SnGeSiN₄ (P2₁/m), (100) surface, 14.2 Å thin film; HSE06+D3(BJ) (remark: doubtful: the gap is so narrow that the bands may be crossed or inverted); theoretical smallest direct gap: 0.059 eV
HfTi2 (P-3m1); DFT-PBEsol; lattice constant a: 3.008 Å; lattice constant c: 14.13 Å
Na2ClBr (R-3m), neutral Cl vacancy, 28-atom cell; DFT-PBE; theoretical widest gap near the Fermi level: 3.115 eV; theoretical gap between filled and empty levels: 0.091 eV
ordered HfSnSe₁.₅S₂.₅ (Cm); PBE+D3(BJ); energy of formation: -0.98 eV/atom
Cd₂ZnSTe₂ (P3m1), (112̄0) surface, 4.3 Å thin film; HSE06@PBE; theoretical band gap: 2.92 eV
CaRuO₃ (I4/mcm); DFT (LDA); density of states within about 0.4 eV of the Fermi level: 0.702 states/eV per atom; spin polarisation near the Fermi level: -7.17 %; largest spin moment on one atom: 0.189 μB
Co (Fm-3m), (111) surface, 6.0 Å film; DFT-PBEsol; work function: 5.17 eV; vs measured: Co (fcc, Fm-3m): work function = 5 eV
TaNb₂C₃ (Immm), (001) surface, 14.3 Å thin film; DFT-PBE; theoretical band gap: 0.00 eV
NiCu9 (P-6m2), Ag substituting for Cu (site 1 of 5), 11.1% Ag; DFT-r2SCAN; density of states within about 0.4 eV of the Fermi level: 0.424 states/eV per atom; spin polarisation near the Fermi level: -16.50 %; net spin moment of the cell: 0.273 μB; largest spin moment on one atom: 0.322 μB
Li₂NbBiO₆ (R3̄); SevenNet-l3i5 (machine-learned potential); shear modulus (Hill average): 64.57 GPa; Young's modulus (Hill average): 164.4 GPa; elastic constant C11: 210.4 GPa; elastic constant C12: 67.61 GPa; elastic constant C13: 87.42 GPa; elastic constant C33: 181.3 GPa
NbWSi₄, (010) film, approximately 12 Å in thickness, {001}-oriented in the parent tetragonal frame, arsenic in place of the outermost silicon; DFT-PBE; work function: 4.71 eV
ordered ZnSi₀.₅Ge₀.₅As₂ (I4̄); DFT-r2SCAN; lattice constant a: 5.638 Å; lattice constant c: 11.07 Å
ordered In₀.₅Ga₀.₅Se (P3m1), sheet, 2 monolayers; DFT (LDA); hole mass (harmonic mean over directions): 1.889 m_e
ScAg₂Al (Fm3̄m); DFT-PBE; density of states within about 0.2 eV of the Fermi level: 0.380 states/eV per atom; mean Fermi velocity: 5.969 10⁵ m/s
CaMnCoP₂ (I4̄m2), (100) surface, 3.8 Å thin film; DFT-PBEsol (remark: doubtful); surface energy: 1.97 J/m2
monoclinic HfO₂ (P2₁/c), (010) surface, 10.4 Å thin film; HSE06@PBE; ionization energy: 4.90 eV
Si₅C, (11-20) film, parent-cubic {110} orientation, thickness of about 7 Å, with replacement of the outermost silicon by tin; PBE+D3; theoretical band gap: 0.00 eV
PtPdCu2 (C2/m); SevenNet-l3i5 (machine-learned potential); bulk modulus: 178 GPa
Zn₆SeSTe₄ (C2); revPBE (remark: doubtful: it includes the strain energy of another functional's geometry); energy of formation: -0.52 eV/atom
BiTeCl (P6₃mc), sheet, 3 monolayers; PBE+D3(BJ); mean distance to the nearest neighbour: 2.970 Å; height between the outermost atoms: 15.94 Å; mean spacing of the layers: 6.271 Å
ordered HfGe₀.₅Si₁.₅N₄ (Pm); DFT-PBEsol; volume: 12.6 Å³/atom
MoSiC2 (P63mc), N substituting for C (next to 1 Mo and 3 Si), 25% N; DFT-r2SCAN; density of states within about 0.4 eV of the Fermi level: 0.475 states/eV per atom
matlockite-type BaFCl (P4/nmm), (100) surface, 6.5 Å thin film; DFT-PBE; electron affinity: 1.15 eV
TiSi (Cmmm), (010) surface, 4.1 Å film; DFT-PBEsol; mean distance to the nearest neighbour: 2.605 Å; distance between the film's outermost nuclei: 2.077 Å; shortest distance between two atoms: 2.584 Å
FePdNi (Imm2), (010) surface, 7.0 Å thin film; MACE-MPA-0 (machine-learned potential); surface energy: 2.01 J/m2
ordered W₀.₂₅Mo₀.₇₅Te₂ (Pmm2), neutral v_Te (site 2 of 4), relative to the pure elements, supercell of 24 atoms; DFT (LDA) (remark: doubtful: it includes the strain energy of another functional's geometry); defect formation energy: 3.26 eV
MgZnO2 (Pmc21); DFT-PBEsol; energy of formation: -2.07 eV/atom
WVS₄ (Pmmn), sheet, 2 monolayers; rev-vdW-DF2; cleavage energy: 0.43 J/m2
C (R3̄m), sheet, 5 monolayers; DFT-PBE; work function: 4.34 eV; vs measured: C (graphene, P63/mmc): work function = 4.5 eV (monolayer, UPS)
IrPtPd₂Si₄ (Pm), neutral v_Pd (next to 2 Pd, 2 Pt and 6 Si), relative to the pure elements, supercell of 32 atoms; DFT-PBEsol; defect formation energy: 2.19 eV
Ga₅AlAs₆ (C222), neutral v_As (next to 1 Al and 3 Ga), supercell size: 24 atoms; DFT-PBE (remark: doubtful); net spin moment of the cell: 0.072 μB; largest spin moment on one atom: 0.009 μB
ScAlN2 (R-3m), (10-10) surface, 4.4 Å film; DFT-PBEsol (remark: doubtful: the gap is so narrow that the bands may be crossed or inverted); theoretical band gap: 0.06 eV